DFT results

With r2SCAN, we obtain for NiAl7 (Fm-3m) a ρ(300 K) of 9.1 μΩ-cm.
Calculations on Hf2ZrWN4 (Pmm2, no. 25) with PBEsol yield a ρ(300 K) of 34.5 μΩ-cm.
Calculations on MgScAuPt (P4mm, no. 99) with r2SCAN yield a ρ(300 K) of 15.5 μΩ-cm.
Calculations on hafnium monoboride (Cmcm, no. 63) (in the unit cell of NbB) with r2SCAN yield a ρ(300 K) of 16.5 μΩ-cm.
Calculations on TaMoZnPt (Pmmm, no. 47) with PBEsol yield a ρ(300 K) of 23.1 μΩ-cm.
Calculations on PtPd3 (P-6m2, no. 187) (in the unit cell of PtAu3) with PBEsol yield a ρ(300 K) of 32.8 μΩ-cm.
Calculations on V6WMo (P4/mmm, no. 123) with PBEsol yield a ρ(300 K) of 14.0 μΩ-cm.
With r2SCAN, we obtain for Mo2RuNi (P4/mmm, no. 123) a ρ(300 K) of 13.2 μΩ-cm.
With PBEsol, we obtain for La2GaSi2 (Immm, no. 71) a ρ(300 K) of 68.6 μΩ-cm.
Calculations on BaPt2Zn3 (P6/mmm) with PBEsol yield a ρ(300 K) of 17.9 μΩ-cm.
Calculations on Nb2TaIr (P4_2/mmc, no. 131) with PBEsol yield a ρ(300 K) of 35.1 μΩ-cm.
Calculations on Ba2MgAu (Amm2, no. 38) with PBEsol yield a ρ(300 K) of 54.0 μΩ-cm.
With PBEsol, we obtain for Mo3W5 (I-4m2, no. 119) (in the unit cell of Nb3W5) a ρ(300 K) of 6.9 μΩ-cm.
Calculations on Ba2SrCa (Pmmm) with PBEsol yield a ρ(300 K) of 42.3 μΩ-cm.
Measurements on PdCoO2 (delafossite 3R, R-3m) find a resistivity of 3.1 μΩ cm (in the basal plane, 295 K, four-wire transport on focused-ion-beam-patterned crystal). Calculations on delafossite PdCoO2 (R-3m, no. 166) ([11-20], [0001] shear strain component = +3.6%) with r2SCAN yield a ρ(300 K) of 4.9 μΩ-cm.
Calculations on Mg2ZrPt3 (P4/mmm, no. 123) (in the unit cell of Mg2TaPt3) with PBEsol yield a ρ(300 K) of 8.8 μΩ-cm.
With r2SCAN, we obtain for RhZnAl4 (I41/amd) a ρ(300 K) of 10.5 μΩ-cm.
Calculations on CaPdAgSi2 (I-4m2) with PBEsol yield a ρ(300 K) of 15.2 μΩ-cm.
With PBEsol, we obtain for Sc3CuZn3Si2 (P-62m, no. 189) a ρ(300 K) of 24.7 μΩ-cm.
With r2SCAN, we obtain for MgLaCu2 (R-3m) a ρ(300 K) of 26.5 μΩ-cm.
Calculations on Sc4Ir2Pt (R-3m, no. 166) with PBEsol yield a ρ(300 K) of 14.5 μΩ-cm.
With r2SCAN, we obtain for TiNb4 (R-3m) a ρ(300 K) of 54.0 μΩ-cm.
With PBEsol, we obtain for WVSi2 (P-6m2) (remark: doubtful: two programs disagree under PBEsol) a ρ(300 K) of 20.2 μΩ-cm.
With PBEsol, we obtain for HfZr3Ga2 (Fmm2, no. 42) a ρ(300 K) of 37.3 μΩ-cm.